Computed values

AuCu2Sn (P-6m2)
functional: r2SCAN
formation energy: 0.10 eV per atom

Sn3CGe2 (Cm)
functional: SCAN
density of states within about 0.4 eV of the Fermi level: 0.152 states/eV per atom

TiTaNbC3 (P-3m1), ordered P-3m1 structure with 33% unlike-atom pairs
functional: SCAN
remark: doubtful: it includes the strain energy of another functional's geometry
energy relative to the P3m1 order: 0.617 meV/atom

Al4As3Sb (R3m), 2 GPa
functional: PBE
hole mass (harmonic mean over directions): 0.258 m_e

β-InSe (P6_3/mmc)
functional: MACE-MPA-0+D3(BJ) (machine-learned potential)
shear modulus (Hill average): 14.24 GPa
Young's modulus (Hill average): 36.85 GPa
elastic constant C11: 66.49 GPa
elastic constant C12: 26.20 GPa
elastic constant C13: 11.87 GPa
elastic constant C33: 45.27 GPa

ZrSi2O6 (C222), +1.2% (001) biaxial strain
functional: r2SCAN
lattice constant a: 5.227 Å
lattice constant b: 10.03 Å
lattice constant c: 5.904 Å
density: 2.610 g/cm³
mean distance to the nearest neighbour: 1.656 Å
shortest distance from Zr to its first shell of neighbours: 1.956 Å

PtNiGe2 (Pmc21)
functional: PBEsol
volume: 14.6 Å³ per atom

La2Si2O7 (P2_1/m), +1.5% (001) biaxial strain
functional: PBEsol
hole mass (harmonic mean over directions): 1.959 m_e
energy relative to the unstrained cell: 3.629 meV/atom
mean in-plane stress, positive in tension: 2.637 GPa

TiNbN2 (C2/m), +1.5% uniaxial strain along [010], other dimensions held
functional: PBEsol
density of states within about 0.2 eV of the Fermi level: 0.409 states/eV per atom
energy relative to the unstrained cell: 3.493 meV/atom
uniaxial stress, positive in tension: 7.712 GPa

Al2O3 (R-3)
functional: PBEsol
volume: 9.0 Å³ per atom
measured: Al2O3 (R-3c): volume = 8.47 Å³/atom (diffraction)

Sc3In2N5 (R-3m)
functional: PBE
hole mass (harmonic mean over directions): 0.408 m_e

MoSTe (R3m), +1% uniaxial strain along [1-100]
functional: LDA
theoretical band gap: 0.43 eV

YMoPt2 (Amm2)
functional: PBEsol
theoretical band gap: 0.00 eV

Hf3CN2 (C2/m), ordered C2/m structure with 44% unlike-atom pairs
functional: SCAN
density of states within about 0.4 eV of the Fermi level: 0.235 states/eV per atom

Sn2Ge2SeTe3 (Cm), uniaxial [001] strain of -1.5%
functional: PET-OMat-S (machine-learned potential)
volume: 29.5 Å³ per atom

Zn2BiBr (R-3m)
functional: r2SCAN
density of states within about 0.2 eV of the Fermi level: 0.273 states/eV per atom
mean Fermi velocity: 8.470 10⁵ m/s